r²SCAN gives orthorhombic AgCNS ((001) plane strained biaxially by -1%) a V/N of 20 A^3/atom. Experiment gives unstrained AgCNS (Pnnm) a volume of 20.16 Å³/atom (diffraction). GFN1-xTB (tight binding) gives Al4NPAs2 (space group Amm2) a V/N of 19 A^3/atom. GGA-PBEsol gives RhRu6Ti (space group Fm-3m) a computed energy gap of 0.0 eV. BEEF-vdW gives ordered Mg0.5Hg0.5S (space group I41/amd) a V/N of 21 A^3/atom. r²SCAN gives Ni2IrGe4 (space group R-3m) a V/N of 15 A^3/atom. r²SCAN predicts that AlNiGe (space group F-43m) (4 GPa) has a V/N of 14 A^3/atom. SevenNet-l3i5 (machine-learned potential) gives ordered Hf0.5Zr0.5Ni (space group Amm2) a bulk elastic modulus of 128 GPa. LDA gives CuPtAg4 (space group C2/m) a bulk elastic modulus of 166 GPa. r²SCAN gives Th2ZnMgN4 (space group Pmm2) a mh* (harmonic average over directions) of 1.437 m0 and an enthalpy of mixing ΔH_mix from the Pmmn end members MgThN2 and ZnThN2 of -8.706 meV atom⁻¹. rev-vdW-DF2 gives La2Lu2PSbBi2 (space group P2/m) a V/N of 31 A^3/atom. HSE06+D3(BJ) gives Sn4ZrS9Te (space group P3m1) a softest optical mode frequency at q = 0 (negative if unstable) of 17.07 cm-1. vdW-DF predicts that 3R-AlCuO2 (+1.5% equibiaxial strain in (10-10), other strain components zero) has a computed energy gap of 1.9 eV. HSE06+BSE predicts that AlBN2 (space group Cm) ((001) plane strained biaxially by +1.5%) has a lowest direct exciton binding energy of 0.435 eV, a photon energy of the first optically allowed exciton resonance of 4.329 eV and a real part of the complex refractive index at 589 nm with excitonic effects of 2.360. vdW-DF-cx gives rock-salt CaTe (space group Fm-3m) (+3% biaxial strain in the (110) plane) a V/N of 33 A^3/atom. Measurements on unstrained CaTe (Fm-3m) find a volume of 31.93 Å³/atom (diffraction). rev-vdW-DF2 gives Ti3W5 (space group I-4m2) an electronic density of states near the Fermi level (within about 0.2 eV) of 1.084 states/eV per atom. PET-OMAD-S (machine-learned potential) gives NiMgSi (space group P4/nmm) a V/N of 15 A^3/atom.